Calculated properties

Nb2NiO6 (P42/mnm, #136) by hybrid DFT (HSE06) => net magnetization 0.22 μ_B/atom
CaMn3Si7 (R-3c, #167) by DFT (PBE) => net magnetization 0.57 μ_B/atom
FeNi2Pt (Cmmm, #65) by DFT (r2SCAN) => net magnetization 1.23 μ_B/atom
CoNbO6Sc2 (C2/m, #12) by optB88-vdW => net magnetization 0.20 μ_B/atom
SrMn2O4 (C2/c), +0.5% uniaxial strain along [100] by DFT (PBE) => net magnetization 0.00 μ_B/atom
CdFeO2 (Pmmm, #47) by DFT (PBE) => net magnetization 0.00 μ_B/atom
Ru4GeSi (P-6m2) by DFT (PBEsol) => net magnetization 0.25 μ_B/atom
MnSeTeZn (Pm, #6) by DFT (PBE) => net magnetization 0.00 μ_B/atom
ErP (Fm-3m, #225) by WC (remark: not the ground state) => net magnetization 1.39 μ_B/atom
As2CoLi2Mn (P-4m2, #115), under biaxial strain of +1.2% in the (001) plane by revTPSS (remark: doubtful) => net magnetization 0.30 μ_B/atom
FeGdGe2O7 (Cmme, #67) by PBE+U => net magnetization 1.09 μ_B/atom
MoPtS3Se (Pm, #6) by DFT (PBEsol) => net magnetization 0.00 μ_B/atom
Ni2SbV (Fm-3m, #225) by WC => net magnetization 0.40 μ_B/atom
murdochite-type MnNi6O8, uniaxial [110] strain of -1% by DFT (PBE) (remark: not the ground state) => net magnetization 0.91 μ_B/atom
BiGdNi (F-43m, #216) by DFT (PBEsol) => net magnetization 2.33 μ_B/atom
Ba2Co3LaO7 (Pmmm, #47) by vdW-DF2 => net magnetization 0.57 μ_B/atom
CuMoN2 (P63/mmc) by WC => net magnetization 0.00 μ_B/atom
MnNNb (I41md, #109), under biaxial strain of +1% in the (001) plane by DFT (PBEsol) => net magnetization 0.00 μ_B/atom
Ca2NiO6Re (I4/m, #87) by PBE+U => net magnetization 0.30 μ_B/atom
MnS2Zn (Cm, #8), under biaxial strain of -1.5% in the (010) plane by PW91 => net magnetization 0.00 μ_B/atom
FeGe2Mn (P6/mmm, #191) by DFT-LDA => net magnetization 0.65 μ_B/atom
Fe3Ni3Pt (R3m, #160), under biaxial strain of +2.4% in the (0001) plane, other dimensions fixed by DFT-LDA => net magnetization 1.49 μ_B/atom
Cs3Mn2O6V (P-1, #2) by PBE+U => net magnetization 0.50 μ_B/atom
HfMoO8Zr2 (P-4m2, #115) by DFT (PBE) => net magnetization 0.17 μ_B/atom
C2Fe3V2 (C2/c, #15) by DFT (PBE) => net magnetization 0.00 μ_B/atom
AlCrFeSb (P21, #4) by DFT (r2SCAN) => net magnetization 1.12 μ_B/atom
CrGe3La (P63/mmc, #194), under biaxial strain of -3% in the (0001) plane, other dimensions fixed by PW91 => net magnetization 0.26 μ_B/atom; vs experimental value: unstrained CrGe3La (hexagonal, P63/mmc): saturation moment per atom = 0.25 μB
AlFeLa2O6 (P4/mmm, #123) by DFT (r2SCAN) (remark: doubtful) => net magnetization 0.25 μ_B/atom
Sr2FeNbO6 (P4/mmm) by DFT-LDA (remark: not the ground state) => net magnetization 0.33 μ_B/atom
AuMn (C2/m, #12), under biaxial strain of -1% in the (100) plane by rSCAN => net magnetization 0.00 μ_B/atom
CaF6FeNa (P-31c, #163) by PBE+U => net magnetization 0.56 μ_B/atom
CGe2LaMn2 (P4/mmm, #123) by TPSS => net magnetization 0.22 μ_B/atom